formula & symmetry & system & functional & remark & net moment [μB per atom] & measured \\
\hline
FePd5Sb & P4/mmm & -1.5% uniaxial strain along [110] & HSE06 & - & 0.0 & - \\
Zn2EuSb2 & P-3m1 & - & r2SCAN & - & 1.4 & saturation moment per atom 1.318 μB (trigonal, single crystal, in a saturating field, 1.72 K, SQUID magnetisation) \\
hexagonal NdPt$_{2}$Zn$_{3}$ & P6/mmm, No. 191 & - & PBEsol+SOC & - & 0.6 & - \\
Mo2Ta2S5Te3 & P3m1 & - & rSCAN & doubtful & 0.1 & - \\
hexagonal iron(II) selenide & P6$_{3}$/mmc, No. 194 & - & MN15-L & - & 1.7 & - \\
monoclinic Ni$_{5}$Sn & C2/m, No. 12 & collinear AFM, moments changing sign from one (010) plane to the next & r2SCAN & - & 0.0 & - \\
tetragonal VSn$_{2}$O$_{6}$ & P4$_{2}$/mnm, No. 136 & - & PBEsol & not the ground state & 0.1 & - \\
BaFeSeO6 & P312, trigonal & - & PBEsol & - & 0.2 & - \\